How well do first-principles methods describe CrNb2Se4 (C2/m)?

Volume. Calculations give 19.91 Å³/atom with r2SCAN, 19.64 Å³/atom with SevenNet-0 (machine-learned potential), 17.1 Å³/atom with GFN1-xTB (tight binding), 19.76 Å³/atom with PBE and 19.6 Å³/atom with r²SCAN+rVV10. Measurements give 19.17 Å³/atom (diffraction).